Simulation summary

ordered Zn2Ta0.5Nb0.5N3 in Cm
functional: r2SCAN meta-GGA
one-third of the trace of the high-frequency dielectric tensor: 6.647
n_avg (long-wavelength limit, mean over directions): 2.578

ordered Hf0.75Zr0.25S2 in Pm
functional: HSE06+D3(BJ)
E_form: -1.87 eV/atom

NbSi2C3 in I-4m2
functional: MS-B86bl
average DOS within approximately ±0.2 eV of the Fermi level: 0.446 states/eV per atom

B1 sodium bromide
functional: DFT-LDA
calculated lowest direct bandgap: 4.064 eV
observed: band gap = 7.5 eV (NaCl structure, approximate value)

BeZnPbTe3 in Cc
functional: HSE06 hybrid DFT
ρ_calc: 6.074 g/cc
mean nearest-neighbor separation: 2.579 angstrom
length of lattice vector a: 7.630 angstrom
b-axis lattice constant: 14.24 angstrom
cell length c: 7.060 angstrom
β angle of the conventional unit cell: 108.7 degrees

Al4N3As in Cm
functional: r2SCAN meta-GGA
cell volume per atom: 13.0 A^3/atom

Ba2Ga3Si in P6/mmm
functional: HSE06 hybrid DFT
E_form: -0.53 eV/atom

ZnGa6SiN8 in P-42m
functional: mTASK
calculated lowest direct bandgap: 2.631 eV

InAl7N5AsP2 in Pm, +1% [010] uniaxial strain
functional: PET-OMAD-S (machine-learned potential)
remark: without LO-TO splitting
highest-frequency Γ mode without LO–TO splitting: 717 cm^-1

ordered Sc0.5Al0.5N in I41/amd, (001) in-plane biaxial strain of +0.75%
functional: r2SCAN meta-GGA
strain perpendicular to the (001) plane: -0.453 %

HfNbSnC in P-3m1
functional: HSE06 hybrid DFT
average DOS within approximately ±0.2 eV of the Fermi level: 0.258 states/eV per atom

AlP3 in R-3m
functional: GFN1-xTB (tight binding)
cell volume per atom: 16.5 A^3/atom

SrCuF4 in I4/mcm
functional: HSE06 hybrid DFT
cell volume per atom: 14.4 A^3/atom
observed: volume = 14.16 Å³/atom (diffraction)

NaCdPO4 in I-4, +1.5% biaxial strain in the (100) plane
functional: DD-RSH-CAM
calculated bandgap energy: 7.79 eV

BaCa2P2 in P-3m1, +3% uniaxial strain along [11-20], other dimensions held
functional: SCAN
energy relative to the unstrained structure: 7.117 meV/atom
applied uniaxial stress (σ > 0 for tension): 2.268 GPa

ordered SiS0.5Te1.5 in Cm
functional: DFT-LDA
cell volume per atom: 30.4 A^3/atom